Computed values

When Cs2Hg3S4 (No. 72) is calculated with revPBE, the ΔHf is -0.49 eV atom⁻¹.
We ran LDA on LaAuSb2 (No. 129) and found that its ΔHf is -0.81 eV atom⁻¹.
When Ni2ZrAl (Fm-3m) is calculated with HSE06, the ΔHf is -0.63 eV atom⁻¹.
When half-Heusler ZrNiSn (F-43m) is calculated with r2SCAN, the ΔHf is -0.75 eV atom⁻¹.
We ran PBE0 on danburite (CaSi2B2O8) and found that its ΔHf is -2.89 eV atom⁻¹.
We ran rVV10 on M'-YTaO4 (No. 13) and found that its ΔHf is -3.49 eV atom⁻¹. As measured, it has a formation enthalpy of -2067 kJ/mol (M' monoclinic, powder, 298 K, oxide melt solution calorimetry with literature oxide enthalpies).
When Re2O7 (No. 19) is calculated with r2SCAN+D3 (remark: D3 may have made this false), the ΔHf is -1.64 eV atom⁻¹. Experiment gives Re2O7 (P212121) a formation enthalpy of -1240.1 kJ/mol (298 K).
When monoclinic MoO2 is calculated with revPBE, the ΔHf is -1.75 eV atom⁻¹. In the lab, it shows a formation enthalpy of -588 kJ/mol, or -2.03 eV/atom (298 K).
We ran r2SCANh on wurtz-stannite Li2CdGeS4 and found that its ΔHf is -1.03 eV atom⁻¹.
We ran MS2 on beta-K2SO4 and found that its ΔHf is -1.93 eV atom⁻¹. Experimentally, it has a formation enthalpy of -1437.8 kJ/mol (arcanite, 298 K).
When beta-NbPt3 is calculated with optB86b-vdW, the ΔHf is -0.69 eV atom⁻¹.
When La5Ge3 (P63/mcm) is calculated with r2SCAN, the ΔHf is -0.81 eV atom⁻¹.
We ran vdW-DF3-opt2 on rock-salt LiI and found that its ΔHf is -1.25 eV atom⁻¹. Experimentally, LiI (Fm-3m) has a formation enthalpy of -1.4 eV/atom (cubic).
We ran revPBE+D3 on Li2GeO3 (No. 36) and found that its ΔHf is -1.99 eV atom⁻¹.
We ran r2SCAN, corrected for spin-orbit coupling on Heusler Ni2HfSn and found that its ΔHf is -0.47 eV atom⁻¹.
When NiWO4 (No. 13) is calculated with r2SCAN, the ΔHf is -1.99 eV atom⁻¹. Experimentally, it has a formation enthalpy of -270.9 kcal/mol (298 K).